Calculated properties

Task: estimate the PET-OMat-S (machine-learned potential) result for Ca<sub>2</sub>Ga<sub>2</sub>O<sub>5</sub> (#46) (biaxial ε<sub>∥</sub> = -1%, (001) plane).
Answer: volume 12.4 Å³/atom

Q: What does PBEsol give for Ru<sub>3</sub>Ni<sub>2</sub>Cu (#99)?
A: The volume is 12.2 Å³/atom.

Task: estimate the HSE06 result for Sn<sub>3</sub>ZnTe<sub>4</sub> (#166).
Answer: volume 29.8 Å³/atom

Task: estimate the PBEsol result for Sn<sub>2</sub>BiScSe<sub>2</sub>S<sub>3</sub> (#8) (biaxial ε<sub>∥</sub> = +1.2%, (001) plane).
Answer: volume 25.9 Å³/atom

Task: estimate the HSE06 result for Ag (Im-3m) (at 10 GPa).
Answer: volume 16.4 Å³/atom
In the lab, Ag (Fm-3m) at ambient pressure shows a volume of 16.87 Å³/atom (diffraction).

Task: estimate the HSE06 result for thortveitite (scandium disilicate) (under an applied pressure of 2.5 GPa).
Answer: volume 11.4 Å³/atom
When Sc2Si2O7 (C2/m) at ambient pressure is measured, the volume is 11.47 Å³/atom (diffraction).

Task: estimate the SOGGA11-X result for YbBr2 (Pnnm).
Answer: volume 32.4 Å³/atom
As measured, it has a volume of 33.46 Å³/atom (diffraction).

Task: estimate the MACE-MPA-0 (machine-learned potential) result for Ag<sub>4</sub>Sn<sub>3</sub>Se<sub>8</sub> (#166).
Answer: volume 25.6 Å³/atom

Task: estimate the r2SCAN result for W4Ir2PtAg (Pmm2) (+1% biaxial strain in the (001) plane).
Answer: volume 15.5 Å³/atom

Task: estimate the PBEsol result for AuZrP₂ (P4/nmm, No. 129).
Answer: volume 16.6 Å³/atom

Task: estimate the HSE06+D3 result for CdI2-type hafnium disulfide (uniaxially strained by -1% along [0001]).
Answer: volume 22.5 Å³/atom

Q: What does r2SCAN give for CoNiIn<sub>6</sub> (#123) (remark: doubtful)?
A: The volume is 20.6 Å³/atom.

Task: estimate the r2SCAN+D3(BJ) result for Ag<sub>2</sub>S<sub>3</sub> (#166) (under an applied pressure of 7.5 GPa).
Answer: volume 16.4 Å³/atom

Q: What does PBEsol give for Al<sub>3</sub>GaO<sub>4</sub> (#5) (biaxial ε<sub>∥</sub> = +2%, (001) plane)?
A: The volume is 13.3 Å³/atom.

Task: estimate the PBEsol result for InCuO (Cmme) (at 2.5 GPa) (remark: doubtful: it relaxed to a cell whose proportions differ from the given one's by over 8%).
Answer: volume 15.6 Å³/atom

Task: estimate the EAM (force field) result for WPd<sub>3</sub>Cu<sub>2</sub> (#123) (biaxial ε<sub>∥</sub> = -2%, (001) plane).
Answer: volume 14.4 Å³/atom

Task: estimate the MACE-MPA-0 (machine-learned potential) result for AlB2-type scandium diboride (#191).
Answer: volume 10.0 Å³/atom
Measurements on ScB2 (P6/mmm) find a volume of 10.08 Å³/atom (diffraction).

Task: estimate the PBEsol result for TlBiCl<sub>6</sub> (#166).
Answer: volume 32.2 Å³/atom

Task: estimate the rVV10 result for C<sub>4</sub>H<sub>10</sub>O (#1) (under an applied pressure of 6 GPa).
Answer: volume 5.9 Å³/atom
Experimentally, C4H10O (P1) at ambient pressure has a volume of 7.99 Å³/atom (110 K, diffraction).

Q: What does HSE06 give for InGa<sub>3</sub>Al<sub>4</sub>As<sub>8</sub> (#160)?
A: The volume is 23.5 Å³/atom.

Task: estimate the vdW-DF3-opt2 result for CdSn<sub>2</sub>O<sub>2</sub>Br<sub>2</sub> (#12).
Answer: volume 22.5 Å³/atom

Q: What does HSE06 give for SrSc<sub>2</sub>S<sub>3</sub>O (#36)?
A: The volume is 19.6 Å³/atom.

Task: estimate the BEEF-vdW result for V<sub>2</sub>GaSi (#194).
Answer: volume 15.3 Å³/atom

Q: What does r2SCAN give for TaNbAsN (#8)?
A: The volume is 14.0 Å³/atom.

Task: estimate the PBEsol result for TiCoAgAl (#119).
Answer: volume 14.1 Å³/atom

Q: What does vdW-DF give for cadmium oxide (CdO) (#160)?
A: The volume is 17.3 Å³/atom.
As measured, CdO (Fm-3m) has a volume of 12.95 Å³/atom (diffraction).

Q: What does PBEsol give for LiNbO3-type ZnSnO3 (R3c) (+2.4% uniaxial strain along [1-100])?
A: The volume is 11.4 Å³/atom.

Q: What does r2SCAN give for PbB<sub>2</sub>ZrO<sub>6</sub> (#148)?
A: The volume is 12.4 Å³/atom.

Task: estimate the r2SCAN result for CaLaGaSn (#38).
Answer: volume 29.4 Å³/atom

Task: estimate the PBEsol result for Sr<sub>2</sub>HfTiO<sub>6</sub> (#123).
Answer: volume 12.8 Å³/atom

Q: What does r2SCAN give for MoCr2C (Cmcm) (-1.5% uniaxial strain along [100])?
A: The volume is 10.4 Å³/atom.

Task: estimate the PBEsol result for Ag<sub>5</sub>Al<sub>4</sub> (#71) (biaxial ε<sub>∥</sub> = -2.4%, (010) plane).
Answer: volume 16.1 Å³/atom